DFT results

1. Ba3BPO3 in P63/mmc, silicon substituting for phosphorus (SiP), 1-in-6 replacement: r²SCAN a-axis lattice constant 5.535 Å, lattice parameter c 13.57 Å, average distance from the impurity site to the 8 nearest atoms 3.489 Å, relative change in volume per atom 0.422 %
2. Co4SiGe3 in R3: GGA-PBE a-axis lattice constant 6.512 Å, lattice parameter c 7.904 Å
3. Pb2ZnO3 in P4mm, aluminum substituting for zinc (AlZn) (site 1 of 2), 1-in-4 replacement: rev-vdW-DF2 a-axis lattice constant 3.934 Å, lattice parameter c 13.78 Å, average distance from the impurity site to the 4 nearest atoms 1.868 Å, relative change in volume per atom -0.965 %
4. Ga4Al2P5N in C2, lead substituting for aluminum (PbAl), 1-in-6 replacement: r²SCAN a-axis lattice constant 5.349 Å, b 15.87 Å, lattice parameter c 5.341 Å, mean shortest interatomic distance from the doping site 2.459 Å, relative change in volume per atom 2.645 %
5. Hf3S2Se2Te2 in C2/m: PBE+D3(BJ) a-axis lattice constant 13.94 Å, b 3.719 Å, lattice parameter c 9.334 Å, density 7.340 g/cm3, average distance from each atom to its closest neighbor 2.623 Å, lattice angle β of the conventional cell 108.8 degrees
6. Ge2CO2 in I-4m2, fluorine substituting for oxygen (FO), ε_biaxial = -0.5%, strain plane (001) in the ordered-cell basis, doping level 1/10: PBE+D3(BJ) a-axis lattice constant 3.115 Å, lattice parameter c 12.89 Å, average distance from the impurity site to the 2 nearest atoms 1.976 Å, relative change in volume per atom 2.166 %
7. tetragonal SrTiO3 in I4/mcm: GGA-PBEsol a-axis lattice constant 5.489 Å, lattice parameter c 7.814 Å, density 5.176 g/cm3, average distance from each atom to its closest neighbor 2.085 Å, minimum interatomic distance 1.951 Å; vs measured: a = 5.51, c = 7.798 Å (tetragonal, below 105 K); SrTiO3 (isometric, Pm-3m): density 5.13 g/cm³ (single crystal)
8. SnGe2SeTe2 in P3m1: GGA-PBE a-axis lattice constant 4.232 Å, lattice parameter c 10.91 Å
9. SiPBr in C2: rev-vdW-DF2 a-axis lattice constant 7.577 Å, b 11.27 Å, lattice parameter c 4.884 Å, density 2.893 g/cm3, average distance from each atom to its closest neighbor 2.272 Å, mean Si–neighbor distance (2 nearest neighbors) 2.158 Å
10. D022 TiAl3 in I4/mmm: GGA-PBEsol a-axis lattice constant 3.820 Å, lattice parameter c 8.555 Å; vs measured: a = 3.85, c = 8.6 Å (TiAl3 type (DO22))
11. Be4TeO7 in F-43m, chlorine substituting for oxygen (ClO) (4-fold site), 1-in-28 replacement: GGA-PBEsol a-axis lattice constant 7.706 Å, average distance from the impurity site to the 4 nearest atoms 1.972 Å, relative change in volume per atom 4.060 %
12. Sn2SSe3 in P3m1: PBE+D3(BJ) a-axis lattice constant 3.798 Å, lattice parameter c 11.91 Å
13. WMo2Si6 in C222: r²SCAN a-axis lattice constant 4.587 Å, b 7.940 Å, lattice parameter c 6.588 Å, density 7.533 g/cm3, average distance from each atom to its closest neighbor 2.556 Å, minimum interatomic distance 2.547 Å
14. GeSi11 in Pmm2: r²SCAN a-axis lattice constant 3.860 Å, b 11.58 Å, lattice parameter c 5.451 Å
15. GeBiInTe4, zirconium substituting for bismuth (ZrBi) in a sheet, at an equibiaxial in-plane strain of +1%, 1 of every 4 replaced: GGA-PBE a-axis lattice constant 4.377 Å, vertical height h between the lowest and highest atoms 10.74 Å, average distance from the impurity site to the 6 nearest atoms 2.952 Å, areal strain based on area per atom 0.000 %
16. Ag3Cu3AlSn in Pm: GGA-PBE a-axis lattice constant 4.856 Å, b 4.452 Å, lattice parameter c 5.948 Å
17. orthorhombic InS: GGA-PBEsol a-axis lattice constant 4.369 Å, b 10.66 Å, lattice parameter c 3.941 Å; vs measured: a = 4.443, b = 10.642, c = 3.94 Å (diffraction, on the paper's own axes)
18. CdSnSb2 in R3m, sulfur substituting for antimony (SSb) (next to 1 Cd and 3 Sn), 1-in-14 replacement: GGA-PBEsol a-axis lattice constant 4.623 Å, lattice parameter c 21.94 Å, average distance from the impurity site to the 4 nearest atoms 2.729 Å, relative change in volume per atom -1.440 %
19. PdNiSi2 in Pmn21: GGA-PBEsol a-axis lattice constant 3.388 Å, b 5.368 Å, lattice parameter c 5.825 Å, density 6.939 g/cm3, average distance from each atom to its closest neighbor 2.332 Å, minimum interatomic distance 2.330 Å
20. MgBi2TiS6 in R3, zinc substituting for bismuth (ZnBi) (site 2 of 2), 1-in-6 replacement: GGA-PBEsol a-axis lattice constant 6.589 Å, lattice parameter c 17.04 Å, average distance from the impurity site to the 6 nearest atoms 2.563 Å, relative change in volume per atom -3.451 %
21. Cu3Au-type NiPt3, ruthenium substituting for nickel (RuNi), 1-in-8 replacement: r²SCAN a-axis lattice constant 3.860 Å, average distance from the impurity site to the 12 nearest atoms 2.737 Å, relative change in volume per atom 0.662 %
22. CdFeO2 in R-3m, nitrogen substituting for oxygen (NO), 25% N-doped: GGA-PBE (remark: doubtful) a-axis lattice constant 3.129 Å, lattice parameter c 16.51 Å
23. rocksalt NbC: GGA-PBEsol a-axis lattice constant 4.448 Å, density 7.918 g/cm3, average distance from each atom to its closest neighbor 2.224 Å, minimum interatomic distance 2.224 Å; vs measured: a = 4.47 Å (face centered cubic), density 7.8 g/cm³ (298 K)
24. In2AsP in P-4m2, silicon substituting for arsenic (SiAs), 1-in-8 replacement: GGA-PBE a-axis lattice constant 4.286 Å, lattice parameter c 6.075 Å, average distance from the impurity site to the 4 nearest atoms 2.584 Å, relative change in volume per atom -0.392 %